Within TM, ordered Mg<sub>0.25</sub>Cd<sub>0.75</sub>Te [P3m1] is found to have a theoretical VBM–CBM gap of 1.32 eV.

Within DFT (LDA), LiSr<sub>2</sub>CuSb<sub>2</sub> [P-6m2] (remark: doubtful: the result may owe much to the strain of another method's geometry) is found to have a theoretical VBM–CBM gap of 0.35 eV.

Within HISS, ordered Ti<sub>0.5</sub>Zr<sub>0.5</sub>S<sub>0.5</sub>Se<sub>1.5</sub> [P1] is found to have a theoretical VBM–CBM gap of 1.06 eV.

Ta3Cr [P4/mmm] (on the lattice of Ta3W) was studied in DFT-PBEsol, where its theoretical VBM–CBM gap equals 0.00 eV.

Mn2AlB2 MAB phase [Cmmm] (+2% uniaxial strain along [100]) was studied in DFT-HSE06, where its theoretical VBM–CBM gap equals 0.00 eV. As measured, unstrained Mn2AlB2 (Cmmm) has a band gap of 0 eV (metallic, no gap).

Within mTASK, MgCd3S3Se [P3m1] is found to have a theoretical VBM–CBM gap of 2.91 eV.

Within DFT-r2SCAN, GeS2 [I4/mcm] is found to have a theoretical VBM–CBM gap of 0.00 eV. As measured, GeS2 (phase not stated) has a band gap of 3.4 eV.

YPd2Zn [Fm-3m] was studied in DFT-HSE06, where its theoretical VBM–CBM gap equals 0.00 eV.

ordered Cd<sub>0.75</sub>Hg<sub>0.25</sub>Te [R3m] was studied in optB86b-vdW (remark: doubtful: the gap is so narrow that the bands may be crossed or inverted), where its theoretical VBM–CBM gap equals 0.05 eV. Experiment gives Cd0.75Hg0.25Te (alloy, F-43m) an optical gap of 1.03 eV (film, electrodeposited, annealed at 300 C, optical absorption).

C49-TiSi<sub>2</sub> was studied in DFT-HSE06, where its theoretical VBM–CBM gap equals 0.00 eV. In the lab, it shows a band gap of 0 eV (C49, metallic, no gap).

IrSi [P2<sub>1</sub>/c] was studied in DFT-PBEsol, where its theoretical VBM–CBM gap equals 0.00 eV.

Within DFT-HSE06, Cu<sub>2</sub>Ga<sub>2</sub>S<sub>5</sub> [P-3m1] is found to have a theoretical VBM–CBM gap of 0.00 eV.

Within HSE06+D3(BJ), Hf<sub>4</sub>N<sub>4</sub>AtBr<sub>3</sub> [Fmm2] is found to have a theoretical VBM–CBM gap of 3.09 eV.

Within BLYP, cubic perovskite SrSiO<sub>3</sub> (at 10 GPa) is found to have a theoretical VBM–CBM gap of 2.76 eV.

B2 RhGa [Pm-3m] was studied in AM05, where its theoretical VBM–CBM gap equals 0.00 eV.

Within DD-r²SCANH, rock-salt BaO [Fm-3m] is found to have a theoretical VBM–CBM gap of 4.18 eV. Experiment gives BaO (Fm-3m) a band gap of 4.0 eV (rocksalt).